First-principles data

CuPt in P4/mmm, No. 123 | PBEsol (remark: without LO-TO splitting) | top optical phonon 241 cm⁻¹
Nb₂VMn₃Al₆ in Imm2, No. 44 | r2SCAN (remark: doubtful) | hole mass (harmonic mean over directions) 0.556 m_e
Cd₂Zn₃O₅ in I-4m2, No. 119 | HSE06 | theoretical smallest direct gap 1.594 eV [experiment: Cd0.4Zn0.6O (alloy, wurtzite, P63mc): optical gap = 2.95 eV (direct, electrodeposited polycrystalline film, optical transmission)]
Pb₅GeTe₆ in C2/m, No. 12 | PET-MAD-S 1.6 (machine-learned potential) | lowest optical phonon at the zone centre (negative if imaginary) -64.43 cm⁻¹
CuF₃ (copper(III) fluoride) in R-3c, No. 167, +2.4% (10-10) biaxial strain, out-of-plane dimension fixed | HSE06 (remark: doubtful) | energy relative to the unstrained cell -97.36 meV/atom | mean in-plane stress, positive in tension 0.402 GPa
ZnGeN₂ (zinc germanium nitride) in I-42d, No. 122, (001) biaxial strain, ε = +1% | PBEsol | lowest optical phonon at the zone centre (negative if imaginary) 165.8 cm⁻¹
FrKF₂ in R-3m, No. 166, (0001) biaxial strain, ε = -3.6% | r2SCAN (remark: without LO-TO splitting) | top optical phonon 259 cm⁻¹
RbTaOBr₄ in C2, No. 5 | SevenNet-l3i5+D3(BJ) (machine-learned potential) | volume 27.7 Å³ per atom
CoNiCuSn₂ in P3m1, No. 156, (11-20) biaxial strain, ε = -2% | r2SCAN | lowest optical phonon at the zone centre (negative if imaginary) 104.5 cm⁻¹
SmBi2O4Cl in P4/mmm | HSE06 | volume 17.1 Å³ per atom [experiment: volume = 16.90 Å³/atom (diffraction)]
LaIrGe₂Sn in I4mm, No. 107 | PBEsol | theoretical band gap 0.00 eV
CaHfNi2 in P4/mmm | WC | density of states within about 0.2 eV of the Fermi level 0.637 states/eV per atom | mean Fermi velocity 4.106 10⁵ m/s
AlGa₃S₄Te₂ in Cm, No. 8 | PET-OMAD-S (machine-learned potential) | energy of formation -0.64 eV per atom
LaAu₄Zn in F-43m, No. 216 | PET-OMAD-S (machine-learned potential) | shear modulus (Hill average) 17.04 GPa | Young's modulus (Hill average) 48.62 GPa | elastic constant C11 125.6 GPa | elastic constant C12 102.4 GPa | elastic constant C44 22.02 GPa | Poisson's ratio (Hill average) 0.426
In₂Al₄N₃P₃ in P3m1, No. 156 | r2SCAN+SOC | theoretical band gap 0.00 eV
F (fluorine) in C2/m, No. 12, at 3 GPa | rVV10 (remark: without LO-TO splitting) | top optical phonon 890 cm⁻¹